First-principles data

Compound & Symmetry & Case & Functional & Remark & Computed E_gap [eV] & experiment \\
\hline
RbC8 (rubidium graphite) & P6/mmm & -1.5% (0001) biaxial strain & PBE & - & 0.00 & unstrained RbC8 (Fddd): band gap = 0 eV (a metal, no gap) \\
HfMg2O6Zr & P4/mmm & - & mBJ & - & 2.99 & - \\
BaBiO2Cl & Cmcm & +2% biaxial strain in the (001) plane, other dimensions held & PBE+D4 & - & 3.36 & unstrained BaBiO2Cl (Cmcm): band gap = 3.71 eV (powder, UV-vis diffuse reflectance) \\
Pb2AlTaO6 & P4/mmm & - & GW (G₀W₀@PBE) & - & 2.85 & - \\
GaInO3 & R-3 & - & GW (G₀W₀@PBE) & - & 3.16 & GaInO3 (β-Ga2O3 type, C2/m): band gap = 3.3 eV (approximate) \\
GaInSe2 & R3m & -2.4% (0001) biaxial strain & PBE0@PBE & - & 2.02 & - \\
Mn2V & P6_3/mmc & - & TPSS & - & 0.00 & - \\
As2N2Zn4Zr & P4/mmm & - & rev-vdW-DF2 & - & 0.00 & - \\
Sb2S3 (antimony trisulfide) & R-3m & - & HSE06@PBE & - & 0.56 & Sb2S3 (orthorhombic stibnite, Pnma): band gap = 1.7 eV (single crystal, optical absorption) \\
GaInN5Sc3 & I4mm & under uniaxial strain of -1% in the [001] direction & PBE & - & 0.50 & - \\
Al2BGaN4 & Pmm2 & 2 GPa & LDA & - & 1.87 & - \\
Li2TeO3 (lithium tellurite) & Cc & - & r2SCAN & - & 3.07 & - \\
AlGaN3Sc & I4mm & - & HSE06 & - & 1.96 & - \\
rutile tin dioxide & P4_2/mnm & - & HSE06@PBE & - & 2.34 & band gap = 3.7 eV (n-type) \\
F3P3Pb2Ti2 & Pmmm & -3% (001) biaxial strain & PBEsol & - & 0.00 & - \\
CoTiZn2 & Fm-3m & with the lattice vectors of TiPdZn2 & PBEsol & - & 0.00 & - \\
InN4Sc3 & C2/m & - & r2SCAN & - & 1.20 & - \\
tetragonal lithium indium oxide & - & - & HSE06@PBE & - & 3.29 & optical gap = 4.0 eV (from a Tauc plot, at an unstated temperature, by diffuse reflectance, on a powder) \\
AsIn2P & Pmn2_1 & - & r2SCAN & - & 0.50 & - \\
Li12MoN8Te & P-4m2 & - & HSE06@PBE & - & 3.88 & - \\
La2CoZrO6 & P4/mmm & on the lattice of La2CoTiO6 & PW91+U & - & 0.00 & - \\
GeHfN4Si & Cm & +2.4% (001) biaxial strain & RPBE & - & 1.29 & - \\
FeGa3 (iron trigallide) & P4_2/mnm & with the lattice vectors of OsGa3 & r²SCANh & - & 1.14 & - \\
AlAsIn5P5 & P3m1 & under uniaxial strain of +0.8% in the [1-100] direction & r2SCAN & - & 0.89 & - \\
Si4TaTi2V & Pmm2 & under biaxial strain of +1.5% in the (001) plane, other dimensions fixed & PBE & - & 0.00 & - \\
CIn2Te & R3m & -2% (0001) biaxial strain & PBEsol+D3(BJ) & - & 0.00 & - \\
LiBO2 (lithium metaborate) & P2_1/c & under uniaxial strain of -2.25% in the [001] direction & PBEsol & - & 5.70 & unstrained LiBO2 (P21/c): optical gap = 7.56 eV (vacuum-UV transmission cutoff) \\
Ge2MgO5Pb & P3m1 & 1 GPa & LDA & doubtful: the gap is so narrow that the bands may be crossed or inverted & 0.06 & - \\
Ni2GeSi & Pmc21 & +1.2% biaxial strain in the (001) plane & PBE & - & 0.00 & - \\
O2SSeSr2 & Cc & - & HSE06@PBE & doubtful: the cells may differ in a second way, such as a distortion that only some of them made, so their differences needn't come from the stated change & 2.33 & - \\
HfSi3O8 & C2 & on the lattice of GeSi3O8 & PBEsol & - & 5.28 & - \\
MgGeO3 (magnesium metagermanate) & C2/m & - & HSE06@PBE & - & 4.45 & MgGeO3 (Pbca): optical gap = 5.68 eV (polycrystal, 295 K, diffuse reflectance) \\